Calculated properties

* La2PtPd3Al4 (space group P-4m2, tetragonal), Ga-for-Al substitution (site 2 of 3), 1/16 substitution: HSE06 density of states within about 0.4 eV of the Fermi level 0.600 states/eV per atom
* C15 lanthanum dialuminide, neutral N at an interstitial site, periodic cell with 24 atoms: HSE06 density of states within about 0.4 eV of the Fermi level 0.434 states/eV per atom
* 1T-zirconium ditelluride: GAM density of states within about 0.4 eV of the Fermi level 0.347 states/eV per atom
* Pt2Ag (space group I4/mmm): PBEsol density of states within about 0.4 eV of the Fermi level 1.045 states/eV per atom
* Pt3Cu2Al3 (space group P4mm, tetragonal), neutral Al-site vacancy (next to 4 Al, 4 Cu and 4 Pt), periodic cell with 32 atoms: HSEsol density of states within about 0.4 eV of the Fermi level 0.292 states/eV per atom
* Sc3Ni4P4 (space group C2/m, monoclinic), neutral Ni-on-Sc antisite (6-fold site), periodic cell with 33 atoms: HSE12s density of states within about 0.4 eV of the Fermi level 0.271 states/eV per atom
* NbO (niobium monoxide) (space group Pm-3m, cubic), F-for-O substitution, 1/12 substitution: WC density of states within about 0.4 eV of the Fermi level 0.486 states/eV per atom
* ZrNbCGe (space group P-3m1, trigonal): HSE06 density of states within about 0.4 eV of the Fermi level 0.311 states/eV per atom
* PtSeTe (space group P-3m1, trigonal): rev-vdW-DF2 density of states within about 0.4 eV of the Fermi level 0.360 states/eV per atom
* PtNiCuAl3 (space group P3m1), Cd substituting for Cu, 1 in 6: r²SCAN+SOC density of states within about 0.4 eV of the Fermi level 0.259 states/eV per atom
* Ca3Hf2TaN6 (space group C2/m, monoclinic), Zr-for-Hf substitution, 1/6 substitution: HSE03 density of states within about 0.4 eV of the Fermi level 0.142 states/eV per atom
* Cr3Pt2Au3 (space group Cmmm, orthorhombic): r2SCAN (remark: not the ground state) density of states within about 0.4 eV of the Fermi level 0.712 states/eV per atom, spin polarisation near the Fermi level 60.07 %, shear modulus (Hill average) 47.51 GPa, Young's modulus (Hill average) 129.4 GPa, largest spin moment on one atom 3.806 μB, energy of mixing from Cr3Pt5 and Cr3Au5 in the Cmmm structure 33.52 meV/atom
* V3Mo5N8 (space group P-3m1): OFR2 density of states within about 0.4 eV of the Fermi level 0.490 states/eV per atom
* GaAlSb2 (space group C222, orthorhombic), Te-for-Sb substitution, doped with 10% tellurium: r2SCAN density of states within about 0.4 eV of the Fermi level 0.367 states/eV per atom
* Fe3Ge (space group Pm-3m, cubic): r2SCAN density of states within about 0.4 eV of the Fermi level 0.452 states/eV per atom, spin polarisation near the Fermi level -5.42 %, largest spin moment on one atom 2.748 μB; vs expt.: ordered moment 2.2 μB (for Fe, magnetization and Mossbauer spectroscopy)
* Hf3Se4Te2 (space group P3m1, trigonal), neutral Te-site vacancy (site 2 of 2), periodic cell with 36 atoms: HSE06+D3(BJ) density of states within about 0.4 eV of the Fermi level 0.171 states/eV per atom
* Hf3ZrTiN5 (space group R3m, rhombohedral), B-for-N substitution (site 2 of 5), 1/20 substitution: r2SCAN density of states within about 0.4 eV of the Fermi level 0.316 states/eV per atom
* YNi11Si (space group C2/m), neutral Y-on-Ni antisite (next to 12 Ni, 1 Si and 1 Y), 26-atom cell: r²SCAN+rVV10 density of states within about 0.4 eV of the Fermi level 0.940 states/eV per atom, spin polarisation near the Fermi level -41.08 %, net spin moment of the cell 5.615 μB, largest spin moment on one atom 0.495 μB
* Pd10ZnAg (space group C2/m, monoclinic): r²SCAN+SOC density of states within about 0.4 eV of the Fermi level 1.206 states/eV per atom, energy of mixing from Pd5Zn and Pd5Ag in the C2/m structure -3.154 meV/atom
* Ti5Se4 (space group I4/m, tetragonal), Y-for-Ti substitution (12-fold site), 1/15 substitution: r2SCAN density of states within about 0.4 eV of the Fermi level 0.787 states/eV per atom
* Ta4CdRh11 (space group P4/mmm), middle pair: r2SCAN density of states within about 0.4 eV of the Fermi level 0.568 states/eV per atom
* Ca4LaY3Te8 (space group R-3m, rhombohedral), Se-for-Te substitution (next to 3 Ca, 1 La and 2 Y), 1/16 substitution: PBEsol density of states within about 0.4 eV of the Fermi level 0.425 states/eV per atom
* In4Ga11GeP4Sb12 (space group Cm, monoclinic): HSE06 density of states within about 0.4 eV of the Fermi level 0.094 states/eV per atom
* Pt2Ni3Cu (space group P4/mmm, tetragonal): PBEsol density of states within about 0.4 eV of the Fermi level 1.428 states/eV per atom, spin polarisation near the Fermi level -32.02 %, shear modulus (Hill average) 94.33 GPa, Young's modulus (Hill average) 248.9 GPa, elastic constant C11 375.1 GPa, elastic constant C12 148.0 GPa